Calculated properties

## trigonal Ta2TiC3 (P-3m1)
PBE results
unit-cell parameter a: 3.141 Å
cell length c: 7.662 Å
density: 11.31 g/cm³
average nearest-neighbor distance: 2.212 Å

## monoclinic Au7Cu (C2/m), biaxially strained by +2% in the (100) plane
PBEsol results
unit-cell parameter a: 9.757 Å
b-axis lattice constant: 5.868 Å
cell length c: 5.065 Å
density: 17.69 g/cm³
average nearest-neighbor distance: 2.792 Å
distance from gold to the closest atom in its first coordination shell: 2.739 Å

## orthorhombic WVC2 (Pmm2), biaxially strained by -2.25% in the (100) plane
PBE results
unit-cell parameter a: 2.804 Å
b-axis lattice constant: 2.816 Å
cell length c: 4.869 Å
density: 11.18 g/cm³
average nearest-neighbor distance: 2.134 Å
distance from tungsten to the closest atom in its first coordination shell: 2.161 Å

## cubic perovskite calcium zirconate
r2SCAN results
unit-cell parameter a: 4.112 Å
density: 4.283 g/cm³
average nearest-neighbor distance: 2.226 Å
experimental value: a = 4.02 Å (diffraction); CaZrO3 (perovskite type, Pnma): density 4.621 g/cm³ (X-ray cell volume)

## orthorhombic Pt3Ag (Cmmm), uniaxial strain ε = -0.5% along [001]
PBEsol results
unit-cell parameter a: 5.567 Å
b-axis lattice constant: 8.009 Å
cell length c: 2.733 Å
density: 18.89 g/cm³
average nearest-neighbor distance: 2.733 Å
distance from platinum to the closest atom in its first coordination shell: 2.733 Å

## WAs2O7 (P21/c)
LDA results
unit-cell parameter a: 7.150 Å
b-axis lattice constant: 7.357 Å
cell length c: 10.41 Å
density: 5.446 g/cm³
average nearest-neighbor distance: 1.741 Å
interaxial angle β in the conventional cell: 97.03 °

## MgLaScO4 (I4mm), at 2 GPa
PBEsol results
unit-cell parameter a: 3.784 Å
cell length c: 11.69 Å
density: 5.404 g/cm³
average nearest-neighbor distance: 1.969 Å
distance from scandium to the closest atom in its first coordination shell: 2.009 Å
maximum distance from Sc to its first-shell neighbors: 2.009 Å

## cobalt chloride, 2D slab
PBEsol results
unit-cell parameter a: 3.421 Å
average nearest-neighbor distance: 2.387 Å
thickness between the outermost atoms: 2.680 Å

## epsilon-triiron nitride, biaxially strained by -2% in the (11-20) plane
PBEsol results
unit-cell parameter a: 4.532 Å
cell length c: 4.179 Å
density: 7.959 g/cm³
average nearest-neighbor distance: 1.861 Å
distance from iron to the closest atom in its first coordination shell: 1.858 Å
maximum distance from Fe to its first-shell neighbors: 1.885 Å
experimental value: unstrained Fe3N (P6322): density 7.36 g/cm³; unstrained Fe3N (ε, P6322): a = 4.677, c = 4.371 Å

## orthorhombic HfZr3O8 (Pmm2), biaxially strained by +0.8% in the (100) plane
PBE results
unit-cell parameter a: 3.595 Å
b-axis lattice constant: 7.291 Å
cell length c: 5.320 Å
density: 6.909 g/cm³
average nearest-neighbor distance: 2.071 Å
distance from hafnium to the closest atom in its first coordination shell: 2.063 Å

## orthorhombic IrMoO5 (Amm2), biaxially strained by +1.2% in the (001) plane
r2SCAN results
unit-cell parameter a: 3.808 Å
b-axis lattice constant: 3.969 Å
cell length c: 12.33 Å
density: 6.564 g/cm³
average nearest-neighbor distance: 1.900 Å
distance from iridium to the closest atom in its first coordination shell: 1.904 Å

## Y2O2Te (I4/mmm), +1% biaxial strain in the (001) plane
PBEsol results
unit-cell parameter a: 3.928 Å
cell length c: 12.22 Å
density: 5.942 g/cm³
average nearest-neighbor distance: 2.469 Å
distance from oxygen to the closest atom in its first coordination shell: 2.232 Å
maximum distance from O to its first-shell neighbors: 2.232 Å

## monoclinic IrPd2NiSi4 (Pm)
PBEsol results
unit-cell parameter a: 5.445 Å
b-axis lattice constant: 3.410 Å
cell length c: 5.940 Å
density: 8.674 g/cm³
average nearest-neighbor distance: 2.366 Å
interaxial angle β in the conventional cell: 90.56 °

## Cs2PtCl4 (P4/mmm)
PBEsol results
unit-cell parameter a: 7.293 Å
cell length c: 4.677 Å
density: 4.023 g/cm³
average nearest-neighbor distance: 2.638 Å

## AlB2-type scandium diboride, uniaxial strain ε = -1% along [1-100]
PBEsol results
unit-cell parameter a: 3.103 Å
cell length c: 3.485 Å
density: 3.784 g/cm³
average nearest-neighbor distance: 2.023 Å
distance from boron to the closest atom in its first coordination shell: 1.787 Å
maximum distance from B to its first-shell neighbors: 1.801 Å
experimental value: unstrained ScB2 (P6/mmm): a = 3.148, c = 3.515 Å (298 K); unstrained ScB2 (hexagonal, P6/mmm): density 3.67 g/cm³ (theoretical density)

## trigonal GaAlNP (P3m1)
PBEsol results
unit-cell parameter a: 3.500 Å
cell length c: 5.817 Å
density: 3.812 g/cm³
average nearest-neighbor distance: 2.035 Å
distance from aluminum to the closest atom in its first coordination shell: 1.887 Å
maximum distance from Al to its first-shell neighbors: 1.887 Å

## rhombohedral CdAl (R-3m)
PBE results
remark: doubtful: the k-mesh, or the interpolation on it, may be too coarse
unit-cell parameter a: 2.943 Å
cell length c: 16.10 Å
average nearest-neighbor distance: 2.943 Å

## trigonal AgCu2Al (P3m1), pressurized to 2.5 GPa
PBEsol results
unit-cell parameter a: 4.207 Å
cell length c: 10.40 Å
density: 8.187 g/cm³
average nearest-neighbor distance: 2.505 Å
distance from silver to the closest atom in its first coordination shell: 2.566 Å
maximum distance from Ag to its first-shell neighbors: 3.114 Å

## orthorhombic Ti2Pt2GeSi (Pmn21), uniaxial strain ε = -1% along [010]
r2SCAN results
unit-cell parameter a: 3.850 Å
b-axis lattice constant: 6.335 Å
cell length c: 7.444 Å
density: 10.73 g/cm³
average nearest-neighbor distance: 2.493 Å
distance from titanium to the closest atom in its first coordination shell: 2.642 Å

## rhombohedral GaSnC2 (R-3m), pressurized to 7.5 GPa
r2SCAN results
unit-cell parameter a: 3.198 Å
cell length c: 15.43 Å
density: 7.745 g/cm³
average nearest-neighbor distance: 2.232 Å
average nearest-neighbor distance at the 6-coordinate C site: 2.251 Å

## trigonal As3Se2S (P-3m1), pressurized to 10 GPa
PBEsol results
unit-cell parameter a: 3.949 Å
cell length c: 7.893 Å
density: 6.462 g/cm³
average nearest-neighbor distance: 2.616 Å
distance from sulfur to the closest atom in its first coordination shell: 2.571 Å
maximum distance from S to its first-shell neighbors: 2.571 Å

## monoclinic CdZn5O6 (Cm)
PBEsol results
unit-cell parameter a: 12.09 Å
b-axis lattice constant: 3.282 Å
cell length c: 7.829 Å
density: 5.921 g/cm³
average nearest-neighbor distance: 1.987 Å
interaxial angle β in the conventional cell: 104.9 °

## orthorhombic manganese selenate (Cmcm)
PBEsol results
remark: not the ground state
unit-cell parameter a: 5.560 Å
b-axis lattice constant: 8.350 Å
cell length c: 6.729 Å
density: 4.207 g/cm³
average nearest-neighbor distance: 1.729 Å
experimental value: density 4.311 g/cm³ (α, NiSO4 type, X-ray density)

## rhombohedral WSn3S8 (R-3m), biaxially strained by -2.4% in the (0001) plane
PBE results
unit-cell parameter a: 7.326 Å
cell length c: 18.03 Å
density: 4.735 g/cm³
average nearest-neighbor distance: 2.499 Å
distance from tungsten to the closest atom in its first coordination shell: 2.423 Å
maximum distance from W to its first-shell neighbors: 2.423 Å

## trigonal MnSiSb2 (P3m1), biaxially strained by -1.5% in the (0001) plane
LDA results
unit-cell parameter a: 3.892 Å
cell length c: 7.563 Å
density: 5.465 g/cm³
average nearest-neighbor distance: 2.547 Å
distance from manganese to the closest atom in its first coordination shell: 2.534 Å
maximum distance from Mn to its first-shell neighbors: 2.548 Å

## GdAlO3 perovskite (Pnma)
PBE+U results
unit-cell parameter a: 5.376 Å
b-axis lattice constant: 7.515 Å
cell length c: 5.289 Å
experimental value: a = 5.305, b = 7.449, c = 5.254 Å (295 K, diffraction, on the paper's own axes)

## tetragonal niobium oxytrichloride (P42/mnm), biaxially strained by -1.2% in the (001) plane
r2SCAN+D3(BJ) results
unit-cell parameter a: 10.79 Å
cell length c: 3.795 Å
density: 3.235 g/cm³
average nearest-neighbor distance: 2.185 Å
distance from chlorine to the closest atom in its first coordination shell: 2.273 Å
maximum distance from Cl to its first-shell neighbors: 2.558 Å
experimental value: unstrained NbOCl3 (P42/mnm): density 3.05 g/cm³; unstrained NbOCl3 (tetragonal, P42/mnm): a = 10.87, c = 3.96 Å

## NaFeCrF6 (P1)
PBE+U results
unit-cell parameter a: 4.888 Å
b-axis lattice constant: 9.163 Å
cell length c: 9.189 Å

## monoclinic NiFe (C2/m)
PBEsol results
unit-cell parameter a: 9.193 Å
b-axis lattice constant: 2.466 Å
cell length c: 4.312 Å
density: 8.807 g/cm³
average nearest-neighbor distance: 2.463 Å
interaxial angle β in the conventional cell: 117.9 °
experimental value: NiFe (tetrataenite, P4/mmm): density 8.275 g/cm³ (calculated from cell)

## RuMo4 (I4/mmm)
PBE results
unit-cell parameter a: 2.709 Å
cell length c: 21.33 Å
density: 10.29 g/cm³
average nearest-neighbor distance: 2.709 Å
distance from ruthenium to the closest atom in its first coordination shell: 2.709 Å
maximum distance from Ru to its first-shell neighbors: 2.721 Å

## BaSrZr2O6 (P4/mmm)
PBE results
unit-cell parameter a: 4.205 Å
cell length c: 8.410 Å
density: 5.621 g/cm³
average nearest-neighbor distance: 2.267 Å
distance from strontium to the closest atom in its first coordination shell: 2.933 Å
maximum distance from Sr to its first-shell neighbors: 2.974 Å

## trigonal InAl2As3 (P3m1), uniaxial strain ε = +1.6% along [0001]
PBEsol results
unit-cell parameter a: 4.097 Å
cell length c: 10.24 Å
density: 4.389 g/cm³
average nearest-neighbor distance: 2.497 Å
distance from indium to the closest atom in its first coordination shell: 2.582 Å
maximum distance from In to its first-shell neighbors: 2.652 Å